DFT results

At the PBEsol level, Zr3In [P63/mmc] shows a lowest optical phonon at the zone centre (negative if imaginary) of 83.79 cm⁻¹.

At the r2SCAN level, half-Heusler AuCaBi shows a density of 8.988 g/cm³, a mean distance to the nearest neighbour of 2.991 Å, a lattice constant a of 6.908 Å and a mean distance from the Ca site to its 4 nearest neighbours of 2.991 Å. In the lab, AuCaBi (F-43m) shows a = 6.851 Å (diffraction).

At the r²SCAN+rVV10 level, tetragonal AgCuPS4 [I-4, No. 82] (-4.5% equibiaxial strain in (001)) shows a volume of 20.8 Å³ per atom.

At the rVV10 level, trigonal Na2Ga2S3Se [P3m1, No. 156] (under 3 GPa pressure) shows a density of states within about 0.2 eV of the Fermi level of 0.511 states/eV per atom.

According to WC, trigonal In2NAs [P3m1, No. 156] (+3% equibiaxial strain in (10-10)) (remark: doubtful) has a mean Fermi velocity of 3.576 10⁵ m/s.

According to HSE06, Hf2CoCu [Fm-3m] has an energy of formation of -0.04 eV per atom.

At the HISS level, orthorhombic TiWCoCu [Pmmm, No. 47] shows a volume of 13.0 Å³ per atom.

At the r²SCAN+D3(BJ)-ATM level, trigonal CsScBiH [P3m1, No. 156] shows a volume of 34.2 Å³ per atom.

At the PBE0 level, tetragonal Al5P2As3 [I-4m2, No. 119] (lattice fixed to that of Ga5P2As3) shows a calculated band gap of 2.75 eV.

According to r2SCAN, orthorhombic Al4NAs3 [Pmm2, No. 25] has a density of states within about 0.2 eV of the Fermi level of 0.021 states/eV per atom.

According to LDA, tetragonal Sr2Zn [I4/mcm, No. 140] (remark: doubtful: it includes the strain energy of another functional's geometry) has an energy of formation of -0.04 eV per atom.

At the r2SCAN level, monoclinic Ba3In2P4 [C2/c, No. 15] shows a mean electronic relative permittivity of 8.409 and a long-wavelength refractive index (mean over directions) of 2.900.

According to HSE06, cubic Mo6SnGe [Pm-3, No. 200] (remark: doubtful: it includes the strain energy of another functional's geometry) has an energy of formation of -0.04 eV per atom.

At the HSE03 level, L12 Ni3Si (+1% strain applied along the [110] axis) shows a density of states within about 0.2 eV of the Fermi level of 0.391 states/eV per atom, a mean Fermi velocity of 1.915 10⁵ m/s, an energy relative to the unstrained cell of 0.909 meV/atom and a uniaxial stress, positive in tension of 2.778 GPa.

According to PBEsol+DMFT, rhombohedral BaIrNiZn [R3m, No. 160] has a largest lasting moment of a d shell in the paramagnet of 0.111 μB, a largest instantaneous moment of a d shell of 0.984 μB and a mass enhancement of the quasiparticles of 1.258.

At the BLYP level, hexagonal BaAg2Sn3 [P6/mmm, No. 191] shows a density of states within about 0.2 eV of the Fermi level of 0.440 states/eV per atom.

At the LDA level, hexagonal WP [P63/mmc, No. 194] (starting from the NiAs-type structure) shows a density of states within about 0.2 eV of the Fermi level of 0.379 states/eV per atom and a mean Fermi velocity of 6.837 10⁵ m/s.

At the LDA level, Pt3Se8 [R-3] shows a density of states within about 0.4 eV of the Fermi level of 0.513 states/eV per atom.

According to MACE-MPA-0 (machine-learned potential), orthorhombic Nb2Pd3 [Immm, No. 71] (+1.5% strain applied along the [010] axis) has a lowest optical phonon at the zone centre (negative if imaginary) of 63.33 cm⁻¹.

At the HISS+SOC level, orthorhombic Pb4S3Se [Pmmm, No. 47] (remark: doubtful: the gap is so narrow that the bands may be inverted) shows a mean electron mass of 0.08 electron masses.

According to r2SCAN, orthorhombic Ta6Cu3Ag [Amm2, No. 38] has a volume of 16.1 Å³ per atom.

At the PBEsol level, wurtzite-stannite Cu2CdSiS4 (remark: doubtful) shows a mean electronic relative permittivity of 7.827 and a long-wavelength refractive index (mean over directions) of 2.798.

According to MS-PBEl, monoclinic ZrTiWSi6 [P2, No. 3] has a density of states within about 0.2 eV of the Fermi level of 0.249 states/eV per atom.

According to HSE06, trigonal Ni2Cu2Ge [P-3m1, No. 164] (lattice fixed to that of Ni2Zn2Ge) has a calculated band gap of 0.00 eV.

At the PBEsol level, kesterite CdAg2SnS4 (remark: doubtful: the gap is so narrow that the bands may be inverted) shows a mean electron mass of 0.06 electron masses.

At the BEEF-vdW level, trigonal InGa3P3As [P3m1, No. 156] shows an energy of formation of -0.32 eV per atom.

According to SCAN, cubic MgPdCuGa [F-43m, No. 216] has a volume of 14.2 Å³ per atom.

At the HISS level, rhombohedral MgHg2ZnS4 [R3m, No. 160] shows an elastic constant C13 of 46.54 GPa, an elastic constant C33 of 115.7 GPa, an elastic constant C44 of 19.37 GPa, a Poisson's ratio (Hill average) of 0.352, a longitudinal speed of sound in a polycrystal of 4.178 km/s and a transverse speed of sound in a polycrystal of 1.999 km/s.

At the HSE06 level, CuSnBi [F-43m] shows a shear modulus (Hill average) of 13.45 GPa, a Young's modulus (Hill average) of 37.67 GPa, an elastic constant C11 of 107.0 GPa, an elastic constant C12 of 41.21 GPa, an elastic constant C44 of 6.65 GPa and a Poisson's ratio (Hill average) of 0.401.

At the AM05 level, K2ScBO4 [I-4] shows a mean electron mass of 0.50 electron masses.

According to PET-MAD-S 1.6 (machine-learned potential), cubic Ba4Te3O [Pm-3m, No. 221] has an elastic Debye temperature of 205.5 K.

At the r2SCAN level, Cd3Zn2S4Se [R3m] (-0.5% uniaxial strain along [11-20]) (remark: without LO-TO splitting) shows a top optical phonon of 334 cm⁻¹.